Calculated properties

At the PBEsol level, MgAl2O4 spinel (Fd-3m) (-1.5% uniaxial strain along [111]) shows a reflectance (589 nm) of 7.915 %, a real refractive index (589 nm) of 1.783, a k (589 nm) of 0.000, a real refractive index (193 nm) of 2.035 and a k (193 nm) of 0.203. Experiment gives unstrained MgAl2O4 (Fd-3m) a refractive index of 1.714 (at 589 nm).

At the revTPSS level, tetragonal SnTiSe$_4$ (P$\bar{4}$2c, #112) shows a reflectance (589 nm) of 35.66 %, a real refractive index (589 nm) of 3.654, a k (589 nm) of 1.029, a real refractive index (193 nm) of 1.512 and a k (193 nm) of 1.483.

According to PBEsol, FeTlO3 (R-3) (+2.25% shear strain between [1-100] and [11-20]) has a reflectance (589 nm) of 35.30 %, a real refractive index (589 nm) of 2.576, a k (589 nm) of 1.772 and a real refractive index (193 nm) of 1.484.

At the PBEsol level, orthorhombic PtCu$_3$ (Pmm2, #25) shows a reflectance (589 nm) of 61.97 %, a real refractive index (589 nm) of 2.539, a k (589 nm) of 3.766 and a k (193 nm) of 1.671.

According to LDA, tetragonal Ru$_7$Pt (P4/mmm, #123) has a reflectance (589 nm) of 72.12 %, a k (589 nm) of 5.383, a real refractive index (193 nm) of 0.782 and a k (193 nm) of 2.144.

At the r2SCAN level, hexagonal Cu$_{10}$AlPt (P$\bar{6}$2m, #189) shows a reflectance (589 nm) of 69.39 %, a k (589 nm) of 3.894, a real refractive index (193 nm) of 1.198 and a k (193 nm) of 1.693.

At the r2SCAN level, tetragonal dihafnium nitride (I4$_1$/amd, #141) shows a reflectance (589 nm) of 51.90 %, a real refractive index (589 nm) of 2.819, a k (589 nm) of 2.976, a real refractive index (193 nm) of 2.087 and a k (193 nm) of 1.320.

At the PBEsol level, tetragonal W$_3$MoO$_{12}$ (I4mm, #107) (remark: doubtful: two programs disagree under PBEsol) shows a reflectance (589 nm) of 26.07 %, a real refractive index (589 nm) of 2.953 and a k (193 nm) of 0.897.

According to TASK, TiIrSi (Pnma) (at 15 GPa) has a reflectance (589 nm) of 52.46 %, a real refractive index (589 nm) of 3.760, a k (589 nm) of 2.997, a real refractive index (193 nm) of 2.024 and a k (193 nm) of 2.208.

At the PBEsol level, VNi2Si (P21/m) (at 20 GPa) shows a reflectance (589 nm) of 57.60 %, a real refractive index (589 nm) of 3.724, a k (589 nm) of 3.580, a real refractive index (193 nm) of 1.803 and a k (193 nm) of 2.023.

According to PBEsol, rhombohedral Ca$_2$TiBiO$_6$ (R3, #146) has a reflectance (589 nm) of 22.68 %, a real refractive index (589 nm) of 2.110, a k (589 nm) of 1.115, a real refractive index (193 nm) of 1.857 and a k (193 nm) of 1.301.

According to LDA, orthorhombic SnGe$_3$Se$_3$Te (Amm2, #38) (ε$_{biax}$ = +1% in the (100) plane) has a reflectance (589 nm) of 71.48 %, a real refractive index (589 nm) of 4.077, a k (589 nm) of 5.604, a real refractive index (193 nm) of 1.244 and a k (193 nm) of 2.024.

At the EV93 level, rhombohedral Mg$_2$AgO$_6$Cl (R3, #146) shows a reflectance (589 nm) of 13.53 %, a real refractive index (589 nm) of 1.218, a k (589 nm) of 0.845, a real refractive index (193 nm) of 1.851 and a k (193 nm) of 0.537.

According to HSE06, monoclinic Pb$_3$Be$_3$S$_2$Se$_4$ (Cm, #8) (-0.75% uniaxial strain parallel to [010]) (remark: doubtful: the k-mesh, or the interpolation on it, may be too coarse) has a reflectance (589 nm) of 27.26 %, a real refractive index (589 nm) of 3.184 and a k (589 nm) of 0.053.

According to r2SCAN, Hf6Bi2P (P-62m) (on the lattice of Ti6Bi2P) has a reflectance (589 nm) of 53.74 %, a real refractive index (589 nm) of 4.091, a k (589 nm) of 3.075, a real refractive index (193 nm) of 2.003 and a k (193 nm) of 1.996.

According to PBEsol, Hg5Sn2S7 (C2/m) (at 2 GPa) has a reflectance (589 nm) of 37.02 %, a real refractive index (589 nm) of 3.096, a k (589 nm) of 1.699, a real refractive index (193 nm) of 1.165 and a k (193 nm) of 1.742.

According to PBEsol, β-Fe2PO5 (I41/amd) (remark: not the ground state) has a reflectance (589 nm) of 13.31 %, a real refractive index (589 nm) of 2.147, a k (589 nm) of 0.056, a real refractive index (193 nm) of 1.625 and a k (193 nm) of 0.579.

At the r2SCAN+rVV10 level, trigonal ZnGeSe (P3m1, #156) shows a reflectance (589 nm) of 68.91 %, a real refractive index (589 nm) of 2.970, a k (589 nm) of 4.738, a real refractive index (193 nm) of 0.998 and a k (193 nm) of 1.743.

According to r2SCAN, ScHfCu4Ga2 (P4/mmm) has a reflectance (589 nm) of 67.91 %, a real refractive index (589 nm) of 2.004, a k (589 nm) of 3.995, a real refractive index (193 nm) of 1.322 and a k (193 nm) of 2.390.

According to r2SCAN, tetragonal YPd$_5$Se (P4/mmm, #123) (cell parameters taken from YPd$_5$Te) has a reflectance (589 nm) of 49.35 %, a real refractive index (589 nm) of 2.928, a k (589 nm) of 2.774, a real refractive index (193 nm) of 1.276 and a k (193 nm) of 1.616.

According to LDA, hexagonal tantalum diboride (ε$_{biax}$ = +3% in the (10$\bar{1}$0) plane) has a reflectance (589 nm) of 71.36 %, a real refractive index (589 nm) of 1.893, a k (589 nm) of 4.251, a real refractive index (193 nm) of 2.176 and a k (193 nm) of 2.031.

According to HSE06+BSE, hexagonal YAlCO (P6$_3$mc, #186) has a reflectance (589 nm) of 25.11 % and a real refractive index (589 nm) of 3.009.

According to PBEsol, monoclinic AuAg$_2$Te$_2$ (C2/m, #12) (ε$_{biax}$ = +1.2% in the (010) plane) has a reflectance (589 nm) of 52.73 %, a real refractive index (589 nm) of 2.833, a k (589 nm) of 3.047, a real refractive index (193 nm) of 1.255 and a k (193 nm) of 1.746.

According to MGGAC, TiCu6Al (Pmm2) has a reflectance (589 nm) of 55.07 %, a real refractive index (589 nm) of 3.319, a k (589 nm) of 3.301, a real refractive index (193 nm) of 1.202 and a k (193 nm) of 2.102.